Computed values

We ran HSE06 on trigonal Pb2CdZnO2S2 (P3m1) and found that its calculated smallest direct gap is 2.883 eV.

We ran r²SCAN0 on scheelite-type YVO4 (I41/a) (at 1.5 gigapascals) and found that its calculated smallest direct gap is 5.552 eV. Measurements on YVO4 (zircon, I41/amd) at ambient pressure find a band gap of 3.8 eV (single crystal, optical absorption and reflectance).

We ran r2SCAN on cubic tantalum iridium germanide (TaIrGe) (P-43m) and found that its density of electronic states g(E) within roughly 0.4 eV on either side of the Fermi level is 0.386 states/eV per atom and its E − E(F-43m ordering) is 316.0 meV/atom.

When orthorhombic intermetallic YZn2Al (Cmcm) is calculated with PET-OMAD-S (machine-learned potential), the formation energy per atom is -0.43 eV per atom.

When hexagonal intermetallic TaCoIr (P63/mmc) is calculated with PBEsol, the density of electronic states g(E) within roughly 0.2 eV on either side of the Fermi level is 0.714 states/eV per atom, the Hill shear modulus is 133.8 GPa, the modulus of elasticity (Hill average) is 349.9 GPa, the Poisson's ratio (Hill) is 0.308, the polycrystalline longitudinal sound velocity is 5.240 km/s and the polycrystalline shear wave velocity is 2.762 km/s.

We ran PET-OMat-S (machine-learned potential) on rhombohedral platinum cobalt lead oxide (PtCoPb2O6) (R-3) and found that its average volume per atom is 12.8 Å3/atom.

When triclinic zinc indium gallium germanide (Zn2In2GaGe) (P-1) (P-1-ordered, unlike-pair fraction 33%) is calculated with PBEsol, the density of electronic states g(E) within roughly 0.4 eV on either side of the Fermi level is 0.354 states/eV per atom and the E − E(P1 ordering) is 1.524 meV/atom.

We ran rVV10 on C3H5N3O8 (Cmc21) (remark: doubtful) and found that its hole eff. mass (directional harmonic avg.) is 7.589 m_0.

We ran MACE-MPA-0 (machine-learned potential) on monoclinic Au3Cd2AsO6 (C2/m) and found that its Hill shear modulus is 26.57 GPa, its modulus of elasticity (Hill average) is 73.54 GPa, its Poisson's ratio (Hill) is 0.384, its polycrystalline longitudinal sound velocity is 3.924 km/s, its polycrystalline shear wave velocity is 1.703 km/s and its Debye temperature from elastic constants is 232.7 K.

When PdGeS2Se (C2/m) is calculated with rev-vdW-DF2, the average volume per atom is 22.5 Å3/atom.

We ran r2SCAN on trigonal Ca2TeF2 (P-3m1) and found that its average volume per atom is 20.9 Å3/atom.

We ran LAK on trigonal ruthenium bismuth oxide (Ru2BiO6) (P-31m) ((0001)-plane biaxial strain: +2%) and found that its 589 nm reflectivity is 17.51 %, its refractive index at 589 nm is 2.145, its extinction coefficient κ (λ = 589 nm) is 0.715, its refractive index at 193 nm is 2.169 and its extinction coefficient κ (λ = 193 nm) is 1.817.

We ran r²SCAN+D3(BJ) on trigonal ordered PtSe1.2Te0.8 (P-3m1) (ε_[1-100] = +0.75%, uniaxial) and found that its average volume per atom is 22.2 Å3/atom.

We ran HSE06 on orthorhombic intermetallic Sc3CoAg2 (Cmmm) and found that its calculated energy band gap is 0.00 eV.

When orthorhombic intermetallic Ta3AgAu (Fmm2) (atomic ordering with Fmm2 symmetry) is calculated with PBEsol, the calculated energy band gap is 0.00 eV.

We ran r2SCAN on monoclinic lithium silver sulfide (Li5AgS4) (C2/m) and found that its density is 2.364 g/cm³, its mean NN distance is 2.409 Å, its unit-cell parameter a is 5.754 Å, its unit-cell edge length b is 11.78 Å, its lattice constant c is 5.752 Å and its conventional-cell β is 102.5 degrees.

When Pd2Ni3In3 (P-62m) is calculated with MACE-MPA-0 (machine-learned potential), the lowest zone-centre optic mode frequency (negative when imaginary) is 49.93 cm-1.

When monoclinic intermetallic AgCuCd4 (C2/m) (in the unit cell of AgCuZn4) is calculated with PBEsol, the calculated energy band gap is 0.00 eV.

We ran PET-OMat-S (machine-learned potential) on tetragonal scandium manganese carbide (ScMnC2) (P4/nmm) (remark: without LO-TO splitting) and found that its highest Γ-point phonon frequency is 1211 cm-1.

When SnTe2 (R-3m) is calculated with vdW-DF-C09 (remark: doubtful: it relaxed to a cell whose proportions differ from the given one's by over 8%), the density of electronic states g(E) within roughly 0.2 eV on either side of the Fermi level is 0.571 states/eV per atom.

When orthorhombic KCNSe (Pbcm) is calculated with SevenNet-0 (machine-learned potential), the average volume per atom is 23.8 Å3/atom.

When trigonal barium strontium rhodium oxide (Ba3SrRh2O9) (P-3m1) is calculated with PBEsol, the average volume per atom is 15.4 Å3/atom.

When cubic intermetallic Ti6IrPt (Pm-3) is calculated with SevenNet-l3i5 (machine-learned potential), the formation energy per atom is -0.64 eV per atom.

We ran LDA on tetragonal tin cadmium mercury sulfide (SnCd2HgS4) (I-42m) and found that its formation energy per atom is -0.44 eV per atom.